First-principles data

In$_{6}$P$_{5}$As [C222, No. 21], -2.4% (001) biaxial strain | LDA | energy relative to the unstrained cell 8.734 meV/atom | mean in-plane stress, positive in tension -2.358 GPa
ordered Ta$_{0.5}$Nb$_{0.5}$N [Pmm2, No. 25], +2.4% (100) biaxial strain | PET-MAD-S 1.6 (machine-learned potential) | volume 11 Å³ per atom
In$_{2}$ScYN$_{4}$ [R-3m, No. 166], uniaxial [11-20] strain of -4.5%, laterally clamped | SCAN | calculated band gap 1.9 eV
ordered Ga$_{0.875}$Al$_{0.125}$P [P-4m2, No. 115] | PBEsol | static permittivity 12
Cd2SeS [P-4m2], -0.75% biaxial strain in the (001) plane | SevenNet-0 (machine-learned potential) | energy relative to the unstrained cell 0.385 meV/atom | mean in-plane stress, positive in tension -0.292 GPa
Ni$_{20}$B$_{6}$Sn$_{3}$ [Fm-3m, No. 225], uniaxial [111] strain of +3% | r2SCAN | lattice constant a 10.63 Å | density 8.834 g/cm³ | mean distance to the nearest neighbour 2.137 Å | shortest distance from Ni to its first shell of neighbours 2.061 Å | longest distance from Ni to its first shell of neighbours 2.157 Å | mean transverse strain -0.916 % [expt.: unstrained Ni20B6Sn3 (Fm-3m): a = 10.598 Å (diffraction)]
ordered In$_{0.25}$Sc$_{0.75}$N [Pmm2, No. 25], +2% (001) biaxial strain | PBE | calculated smallest direct gap 1.349 eV
MoTiGe [P-62m, No. 189] | PBEsol | density 7.777 g/cm³ | mean distance to the nearest neighbour 2.578 Å | lattice constant a 6.991 Å | lattice constant c 3.275 Å | mean distance from the Mo site to its 12 nearest neighbours 2.839 Å
Ti2CO2 [I-4m2], at 8 GPa | B3LYP | calculated smallest direct gap 2.139 eV
hexagonal BiNbTe4 [P-6m2, No. 187] | PBE+D3(BJ) | density 8.075 g/cm³ | mean distance to the nearest neighbour 2.964 Å | lattice constant a 3.671 Å | lattice constant c 14.31 Å | mean distance from the Te site to its 3 nearest neighbours 2.964 Å
ordered RuGe$_{0.75}$Si$_{0.25}$ [R3, No. 146] | rev-vdW-DF2 (remark: doubtful: the gap is so narrow that the bands may be crossed or inverted) | calculated smallest direct gap 0.243 eV
FeCu$_{3}$Li$_{4}$F$_{12}$ [P-1, No. 2] | r2SCAN | net moment 0.3 μB per atom
MoZnS [Pnma, No. 62], with the lattice vectors of ZnBiS | r2SCAN | mean distance to the nearest neighbour 2.380 Å | mean distance from the Mo site to its 4 nearest neighbours 2.433 Å
VTi$_{3}$O$_{8}$ [Cm, No. 8], +1% (001) biaxial strain | PET-OMat-S (machine-learned potential) | energy relative to the unstrained cell 2.192 meV/atom | mean in-plane stress, positive in tension 2.689 GPa
zinc aluminate spinel [Fd-3m, No. 227], +1.2% (001) biaxial strain | SevenNet-0 (machine-learned potential) | volume 10 Å³ per atom [expt.: unstrained ZnAl2O4 (Fd-3m): volume 9.46 Å³/atom (diffraction)]
Nb$_{2}$LiNaO$_{6}$ [R32, No. 155] | PBEsol | hole mass (harmonic mean over directions) 2.261 m_e